- NbMnRuGa [F-43m, cubic]: DFT-PBEsol bulk modulus B<sub>0</sub> 233 GPa
- ScSb [P213]: DFT-PBEsol bulk modulus B<sub>0</sub> 76 GPa; vs experiment: ScSb (Fm-3m): bulk modulus 58 GPa (powder, synchrotron X-ray diffraction under pressure)